| Compound | Symmetry | System | Functional | Remark | Result | observed |
|---|---|---|---|---|---|---|
| orthorhombic CSe | Pnma, #62 | at 0.5 GPa | evGW0@PBEsol | - | calculated band gap 5.03 eV | - |
| tetragonal ordered Cd0.5Hg0.5SiP2 | I-4, #82 | on the lattice of MgHgSi2P4 | PBEsol | - | mean distance to the nearest neighbour 2.321 Å; mean distance from the Cd site to its 4 nearest neighbours 2.530 Å | - |
| tetragonal AgAlSe2 | P4_2/m, #84 | - | r2SCAN | - | volume 29.9 Å³/atom | AgAlSe2 (I-42d): volume = 23.83 Å³/atom (diffraction) |
| A15 V3Au | Pm-3n | +0.75% biaxial strain in the (111) plane | r2SCAN | - | density of states within about 0.2 eV of the Fermi level 1.596 states/eV per atom; energy relative to the unstrained cell 1.158 meV/atom; mean in-plane stress, positive in tension 1.883 GPa | - |
| orthorhombic BaGa2Se2Te2 | Cccm, #66 | - | PBEsol | - | volume 31.4 Å³/atom | - |
| monoclinic Cd5ZnS5Se | Cm, #8 | - | GLLB-SC | - | hole mass (harmonic mean over directions) 0.463 m_e | - |
| TaW6Co | P4/mmm | - | r2SCAN+rVV10 | - | formation energy 0.10 eV/atom | - |
| trigonal TiMoNbO6 | P-31c, #163 | - | PBEsol | not the ground state | formation energy -2.51 eV/atom | - |
| IrPTe | P21/c | - | revTPSS | - | calculated smallest direct gap 1.030 eV | - |
| Pb2LaTaO6 | R-3 | - | HSE06 | - | formation energy -2.39 eV/atom | - |
| C2Cl4N3P | Cmcm | at 1 GPa | DD-RSH-CAM | - | calculated smallest direct gap 7.000 eV | - |
| monoclinic Au2HfS2Se | C2/m, #12 | - | PBEsol | - | density 8.095 g/cm³; mean distance to the nearest neighbour 2.403 Å; lattice constant b 3.790 Å; lattice constant c 8.517 Å; β of the conventional cell 103.9 °; mean distance from the Au site to its 7 nearest neighbours 2.955 Å | - |
| monoclinic C5FeS5 | C2/c, #15 | at 2 GPa | LDA | - | hole mass (harmonic mean over directions) 1.694 m_e | - |
| rhombohedral Hf2TaSe6 | R-3, #148 | +0.8% biaxial strain in the (0001) plane | r2SCAN+D3(BJ) | - | volume 24.2 Å³/atom | - |
| tetragonal MnFe2Pt2Ni5 | P4/mmm, #123 | +1% uniaxial strain along [100], other dimensions held | PBEsol | - | calculated band gap 0.00 eV | - |
| ZnTe | P-3m1 | - | rev-vdW-DF2 | - | mean electron effective mass 0.13 m_e | ZnTe (phase not stated): electron mass = 0.124 m_e (1.5 K, polaron mass) |
| tetragonal Ti2Ag | I4/mmm, #139 | -0.75% uniaxial strain along [100] | WC | - | density of states within about 0.2 eV of the Fermi level 0.765 states/eV per atom; mean Fermi velocity 3.136 10⁵ m/s | - |
| rhombohedral Ga7P2N4Sb | R3m, #160 | - | PBEsol | - | volume 15.7 Å³/atom | - |
| rhombohedral Ca2Ir3Pb | R-3m, #166 | - | r2SCAN | - | formation energy -0.34 eV/atom | - |
| tetragonal Ti3Ru2Al | P4/mmm, #123 | on the lattice of Ti3Cu2Al | PET-OMat-S (machine-learned potential) | - | elastic constant C44 49.21 GPa; Poisson's ratio (Hill average) 0.345; longitudinal speed of sound in a polycrystal 5.649 km/s; transverse speed of sound in a polycrystal 2.747 km/s; elastic Debye temperature 372.8 K | - |
| Ca5Bi2O2 | P4/mmm | - | HSE06 | - | calculated smallest direct gap 1.380 eV | - |
| rhombohedral CaIn2GeO6 | R-3, #148 | - | MACE-MPA-0 (machine-learned potential) | - | shear modulus (Hill average) 52.47 GPa; Young's modulus (Hill average) 131.7 GPa; elastic constant C11 245.0 GPa; elastic constant C12 92.80 GPa; elastic constant C13 30.78 GPa; elastic constant C33 104.1 GPa | - |
| rhombohedral YZr2Au4Zn | R-3m, #166 | - | r2SCAN | - | calculated band gap 0.00 eV | - |
| orthorhombic CaYCu2Ga4 | Amm2, #38 | - | PET-MAD-S 1.6 (machine-learned potential) | - | bulk modulus 76 GPa | - |